DFT results

RbLuPI in R3m, #160, pressurized to 4 GPa
functional: revPBE
volume: 31 Å³/atom

sphalerite-type cadmium(II) telluride
functional: WC
volume: 34 Å³/atom
experiment: volume 34.01 Å³/atom (diffraction)

PtSSe in P-1, #2
functional: PBE+D3(BJ)
volume: 19 Å³/atom

SrScIr4 in F-43m, #216, biaxially strained by +3% in the (001) plane
functional: DFT (PBEsol)
volume: 18 Å³/atom